Simulation summary

Sc₂FeSi₂ (space group C2/m, no. 12) was studied in DFT-r2SCAN, where its K0 equals 110 GPa.
Ca₃Ga₃Al (space group C2/m, no. 12) was studied in DFT-r2SCAN, where its K0 equals 47 GPa.
BiSb2Te3 (space group P-3m1) was studied in r2SCAN+rVV10, where its K0 equals 33 GPa.
BaCo₂(AsO₄)₂ (BCAO) (space group R3̄, no. 148) was studied in r2SCAN+U, where its K0 equals 67 GPa.
Within r2SCAN+rVV10, Ba(ClO₄)₂ (barium perchlorate) (space group Fddd, no. 70) is found to have a K0 of 46 GPa.
Sc2W3O12 (space group Pbcn) was studied in DFT-r2SCAN, where its K0 equals 35 GPa.
Ag₂CdSiTe₄ (space group I4̄2m, no. 121) was studied in DFT-r2SCAN, where its K0 equals 45 GPa.
Within DFT-r2SCAN, VIr₃ (space group Pm3̄m, no. 221) is found to have a K0 of 349 GPa.
Within DFT-r2SCAN, HfAsTe (space group Immm, no. 71) is found to have a K0 of 85 GPa.
Within r2SCAN+rVV10, Rb₂HgSnS₄ (space group C2, no. 5) is found to have a K0 of 23 GPa.
NaCu₃O₂ (space group Ibam, no. 72) was studied in r2SCAN+U, where its K0 equals 86 GPa.
2H-copper aluminum oxide (space group P6₃/mmc, no. 194) was studied in r2SCAN+U, where its K0 equals 185 GPa. Measurements on CuAlO2 (R-3m) find a bulk modulus of 200 GPa (high-pressure X-ray diffraction).
Within r2SCAN+rVV10, Mg₄TeSe₂S (space group P4̄m2, no. 115) is found to have a K0 of 49 GPa.
antifluorite potassium oxide was studied in r2SCAN+rVV10, where its K0 equals 34 GPa.
Within DFT-r2SCAN, Zr5MnSb2 (space group I4/mcm) is found to have a K0 of 112 GPa.
Tb₃Ni₁₃B₂ (space group P6/mmm, no. 191) was studied in r2SCAN+rVV10, where its K0 equals 177 GPa.
Within r2SCAN+rVV10, Sr₂CuGaO₃S (space group P4/nmm, no. 129) is found to have a K0 of 108 GPa.
Within DFT-r2SCAN, Sc12Co6Al (space group Im-3) is found to have a K0 of 75 GPa.
Within r2SCAN+rVV10, Sc5Sb4Te (space group Immm) is found to have a K0 of 72 GPa.
Within DFT-r2SCAN, TiMoAs₂ (space group Pmc2₁, no. 26) is found to have a K0 of 143 GPa.
Cu₆Ag (space group Immm, no. 71) was studied in DFT-r2SCAN, where its K0 equals 149 GPa.
kesterite CuZn₂InS₄ was studied in DFT-r2SCAN, where its K0 equals 76 GPa.
Within DFT-r2SCAN, CoOs₃ (space group Pm3̄m, no. 221) is found to have a K0 of 386 GPa.
Within DFT-r2SCAN, ScMoGe (space group P-62m) is found to have a K0 of 142 GPa.
Within DFT-r2SCAN, KNbAs₂O₈ (space group P2₁/c, no. 14) is found to have a K0 of 26 GPa.
Within r2SCAN+rVV10, WRu₂ (space group Cmcm, no. 63) is found to have a K0 of 336 GPa.
Within r2SCAN+rVV10, In5PbSb3Te (space group P1) is found to have a K0 of 41 GPa.
BaCu₄TiO(PO₄)₄ (space group P42₁2, no. 90) was studied in r2SCAN+U, where its K0 equals 81 GPa.
Within DFT-r2SCAN, TiCrC2 (space group P63/mmc) is found to have a K0 of 258 GPa.
InZr2S4 (space group P2/m) was studied in r2SCAN+rVV10, where its K0 equals 38 GPa.
Within DFT-r2SCAN, Ti₄AgIn (space group Cmmm, no. 65) is found to have a K0 of 109 GPa.
Bi8Se3 (space group R-3m) was studied in r2SCAN+rVV10, where its K0 equals 37 GPa.